Computed values

scheelite-type CaMoO4 (I41/a); PBE0; calculated band gap: 5.84 eV [measured: band gap = 4.76 eV (single crystal, optical absorption edge)]
Ho₅Tl₂Sb₂ (Cmce); r2SCAN; redness a* less yellowness b*: 3.7
perovskite dysprosium orthogallate (120); r2SCAN; surface energy: 1.59 J/m2
ZrGeTe₄ (Cmc2₁); AMSET (on r²SCAN's bands); mobility of electrons in the photodiode: 163.6 cm²/(V s); mobility of holes in the photodiode: 154.6 cm²/(V s)
Cd2SiS4 (I-4), (123) surface; r2SCAN; surface energy: 0.57 J/m2
BaGa₂SiSe₆ (P1); r²SCAN, Reuss's bound at 300 K; Reuss bulk modulus at 300 K by r2SCAN: 27.6 GPa
1:2 ordered perovskite barium magnesium tantalate; HSE06; electronic permittivity: 4.06; lowest optical vibration at Γ: 97 cm⁻¹; highest vibration at Γ, with the longitudinal shift: 828 cm⁻¹
Li2BaPb3 (P6/mmm), (11-21) surface; PBEsol; surface energy: 0.54 J/m2